DFT results

Within PBEsol, WMo5 (space group P4/mmm, no. 123) (-2.4% [001] uniaxial strain) is found to have an a-axis lattice constant of 3.155 Å, a c of 9.184 Å, a ρ_calc of 12.06 g/cm³, a mean nearest-neighbor separation of 2.704 Å, a d_min(Mo–first shell) of 2.703 Å and a longest Mo bond length in the first coordination shell of 2.709 Å.
Within PBE, ordered Cd0.5Zn0.5O (space group Pmc21, no. 26) (+1.5% [100] uniaxial strain) is found to have an a-axis lattice constant of 3.492 Å, a length of lattice vector b of 6.031 Å, a c of 5.557 Å, a ρ_calc of 5.955 g/cm³, a mean nearest-neighbor separation of 2.059 Å and a d_min(Cd–first shell) of 2.214 Å.
Ag3AsSe3 (space group R3c, no. 161) (at 3 GPa) was studied in r2SCAN, where its a-axis lattice constant equals 11.22 Å, its c equals 8.454 Å, its ρ_calc equals 6.868 g/cm³, its mean nearest-neighbor separation equals 2.476 Å, its d_min(Ag–first shell) equals 2.544 Å and its longest Ag bond length in the first coordination shell equals 2.814 Å. Experiment gives Ag3AsSe3 (R3c) at ambient pressure a = 11.299, c = 8.759 Å (diffraction).
Co3Pt2Cu3 (space group P4mm, no. 99) was studied in PBEsol, where its a-axis lattice constant equals 3.645 Å, its c equals 7.265 Å, its ρ_calc equals 13.04 g/cm³, its mean nearest-neighbor separation equals 2.518 Å, its d_min(Co–first shell) equals 2.435 Å and its longest Co bond length in the first coordination shell equals 2.674 Å.
Y2Ti2O5S2 (space group I4/mmm) (at 12 GPa) was studied in PBEsol, where its a-axis lattice constant equals 3.677 Å, its c equals 22.08 Å, its ρ_calc equals 4.646 g/cm³, its mean nearest-neighbor separation equals 2.100 Å, its d_min(O–first shell) equals 1.770 Å and its longest O bond length in the first coordination shell equals 1.897 Å. Experiment gives Y2Ti2O5S2 (I4/mmm) at ambient pressure a = 3.77, c = 22.806 Å (powder diffraction).
Within PBE, L12-ordered Fe3Pt is found to have an a-axis lattice constant of 3.737 Å, a ρ_calc of 11.54 g/cm³ and a mean nearest-neighbor separation of 2.642 Å. In the lab, it shows a = 3.75 Å (L12 cubic, 300 K).
Within PBEsol, HfTi5N6 (space group C2/m, no. 12) is found to have an a-axis lattice constant of 9.534 Å, a length of lattice vector b of 4.266 Å, a c of 6.036 Å, a ρ_calc of 7.154 g/cm³, a mean nearest-neighbor separation of 2.090 Å and a cell angle beta (conventional cell) of 108.4 degrees.
Within PBEsol, ordered CuGa0.5Al0.5O2 (space group Pnnm, no. 58) (-4.5% biaxial strain parallel to (001)) is found to have an a-axis lattice constant of 4.827 Å, a length of lattice vector b of 10.84 Å, a c of 3.022 Å, a ρ_calc of 6.042 g/cm³, a mean nearest-neighbor separation of 1.802 Å and a d_min(Ga–first shell) of 1.914 Å.
Hf3Ta3C4 (space group P-3m1, no. 164) (at 5 GPa) was studied in PBEsol, where its a-axis lattice constant equals 3.153 Å, its c equals 15.71 Å, its ρ_calc equals 13.83 g/cm³, its mean nearest-neighbor separation equals 2.179 Å and its average first-shell bond length around the Hf site equals 2.228 Å.
Within PBE+U, CsBiV2O7 (space group Pmc21, no. 26) is found to have an a-axis lattice constant of 11.15 Å, a length of lattice vector b of 5.289 Å and a c of 5.407 Å.
FePSe3 (space group R-3, no. 148) was studied in r2SCAN+rVV10, where its a-axis lattice constant equals 6.083 Å, its c equals 18.74 Å, its ρ_calc equals 5.371 g/cm³ and its mean nearest-neighbor separation equals 2.274 Å. Experimentally, it has a = 6.262 Å (15 K, neutron powder diffraction).
Within PBEsol, GaSn11 (space group Cm, no. 8) is found to have an a-axis lattice constant of 18.18 Å, a length of lattice vector b of 5.603 Å, a c of 6.237 Å, a ρ_calc of 7.292 g/cm³, a mean nearest-neighbor separation of 2.975 Å and a cell angle beta (conventional cell) of 99.65 degrees.
Within PBE, CdSnSi2O7 (space group C2) is found to have an a-axis lattice constant of 6.856 Å, a length of lattice vector b of 8.640 Å, a c of 4.714 Å, a ρ_calc of 4.865 g/cm³, a mean nearest-neighbor separation of 1.733 Å and a cell angle beta (conventional cell) of 102.6 degrees.
Within PBEsol, ZnGeO2 (space group Cmc21) (remark: doubtful) is found to have an a-axis lattice constant of 4.250 Å.
Within PBEsol, RuW7 (space group Im-3m, no. 229) (+0.8% [111] uniaxial strain) is found to have an a-axis lattice constant of 6.284 Å, a ρ_calc of 18.58 g/cm³, a mean nearest-neighbor separation of 2.715 Å, a d_min(W–first shell) of 2.715 Å, a longest W bond length in the first coordination shell of 2.740 Å and an avg. transverse strain ε_T of -0.234 %.
IrRhCu6 (space group P-6m2, no. 187) (+0.8% biaxial strain parallel to (0001)) was studied in PBEsol, where its a-axis lattice constant equals 5.207 Å, its c equals 4.155 Å, its ρ_calc equals 11.51 g/cm³, its mean nearest-neighbor separation equals 2.559 Å, its d_min(Cu–first shell) equals 2.554 Å and its longest Cu bond length in the first coordination shell equals 2.642 Å.